DFT results

HSEsol predicts that a (100) thin film of EuZnSbF (about 8 Å thick) (remark: doubtful: this k-mesh is coarse for a metal) has an ionization energy of 3.42 eV.
HSE06 gives MgAu6Zn5 (001) (space group Immm, orthorhombic) (6.6 Å film) a calculated E_gap of 0.00 eV.
SevenNet-l3i5 (machine-learned potential) predicts that Nb4W5Mo (space group P4/mmm) has a formation energy of -0.10 eV atom⁻¹.
LDA gives the (10-10) surface of LiInSe2 (space group R-3m) (6.7 Å film) a calculated lowest direct bandgap of 1.072 eV. In the lab, bulk LiInSe2 (Pna21) shows a band gap of 2.83 eV (300 K, UV-vis-NIR transmission).
PBEsol predicts that GaAlS2Se (space group Cm, monoclinic) has a transverse sound velocity v_t of the polycrystalline aggregate of 2.450 km s⁻¹ and a Debye temperature from elastic constants of 286.4 K.
optB86b-vdW gives a neutral As vacancy (site 2 of 2) in Al4NAs3 (space group C2, monoclinic) (48-atom cell) a density of states within about 0.4 eV of the Fermi energy of 0.162 states/eV per atom.
r2SCAN gives a (101) slab of manganese aluminum (MnAl) (space group I41/amd, tetragonal) (9.9 Å film) a density of states within about 0.2 eV of the Fermi energy of 0.487 states/eV per atom, a spin polarization P close to the Fermi level of -29.68 % and a largest atomic spin magnetic moment of 3.799 μ_B.
HSE06 predicts that MgAgCuIn (space group F-43m, cubic) has a calculated E_gap of 0.00 eV.
r2SCAN predicts that a neutral Pt vacancy (4-fold site) in Y2Pt3CuGe4 (space group P-4m2, tetragonal) (30-atom cell) has a density of states within about 0.4 eV of the Fermi energy of 0.401 states/eV per atom.
PBEsol predicts that a (101) thin film of cadmium monoxide (CdO) (about 10 Å thick, with Zn for the outermost Cd) has an ionization energy of 5.77 eV.
PBEsol predicts that Cs2BaCdHgS4 (space group Cm) has an electron effective mass m* of 0.29 mₑ.
PET-OMat-S (machine-learned potential) predicts that RhNi3Al4 (space group P4/mmm, tetragonal) has a G_H of 78.28 GPa, a VRH Young's modulus of 202.8 GPa, a single-crystal elastic constant C11 of 229.9 GPa, a single-crystal elastic constant C12 of 127.9 GPa, a single-crystal elastic constant C13 of 139.0 GPa and a single-crystal elastic constant C33 of 214.7 GPa.